Computed values

Q: What does PBEsol give for LuY$_2$Al in #123?
A: The electrical resistivity of a square nanowire 8 nm wide at 300 K is 57.0 micro-ohm cm.

Q: What does DD-r²SCANH with spin-orbit coupling give for Li$_2$BeSbH in #160?
A: The E$_g$^dir − E$_g$ (DD-r2SCANH) is 1.02 eV.

Q: What does r²SCAN+rVV10 give for orthorhombic perovskite sodium magnesium trifluoride?
A: The lowest optical phonon frequency at Γ is 102 cm⁻¹ and the highest zone-centre vibrational frequency including the LO shift is 605 cm⁻¹.

Task: estimate the r2SCAN result for ZnAl2GeO6 in R3.
Answer: conduction-band density of states effective mass 0.35 m_0, smallest principal value of the conduction-band effective mass tensor 0.35 m_0, electron effective mass in the heaviest direction 0.39 m_0, splitting between the lowest and next conduction bands at the conduction band minimum 3.10 eV, DOS effective mass m$_d$* for holes 4.40 m_0 and smallest principal effective mass of holes 1.90 m_0

Q: What does r²SCAN+rVV10 give for K$_4$BaP$_2$ in #160?
A: The B$_0$ is 22 GPa, the modulus of elasticity in shear is 11 GPa and the Young modulus is 28 GPa.

Q: What does PBE give for NaGaSi2 in I-42d?
A: The magnetic moment is 0.00 μ_B/atom.

Q: What does PBEsol give for La3Hf2N6 in I4/mmm?
A: The formation enthalpy is -1.46 eV per atom.

Q: What does r²SCAN+rVV10 give for Rb$_2$HgF$_4$ in #139 (remark: without LO-TO splitting)?
A: The highest-frequency Γ mode without LO–TO splitting is 401 cm⁻¹.

Task: estimate the r²SCAN+rVV10 result for CsAu in P63/mmc.
Answer: density 7.07 g/cm^3, ΔE vs. competing phases 6 meV atom⁻¹, energy of cohesion 2.61 eV per atom and Fermi-level density of states 0.31 per eV per atom
When CsAu (CsCl type, Pm-3m) is measured, the density is 7.065 g/cm³.

Q: What does HSE06 give for Zn$_3$WN$_4$ in #215?
A: The calculated band-gap energy is 3.14 eV.
Experiment gives Zn3WN4 (Pmn21) a band gap of 4.0 eV (powder, diffuse reflectance).

Q: What does r²SCAN+rVV10 give for Tl$_2$TeCl$_6$ in #148?
A: The calculated band-gap energy is 2.68 eV.

Task: estimate the PBEsol result for NaCaHg in #62.
Answer: magnetic moment 0.00 μ_B/atom

Q: What does r2SCAN give for Sc$_3$Ir$_3$SnP$_2$ in #189?
A: The formation enthalpy is -1.16 eV per atom.

Task: estimate the r2SCAN result for K$_3$(NO$_2$)$_2$I in #12.
Answer: formation enthalpy -1.12 eV per atom

Task: estimate the a fit to the RPA's screening (on r²SCAN's bands) result for Pb$_2$IBr$_2$Cl in #26.
Answer: inverse screening radius 1.19 Å⁻¹

Q: What does r²SCAN+rVV10 give for RbMgPS$_4$ in #23?
A: The cell volume per atom is 27.4 Å^3/atom.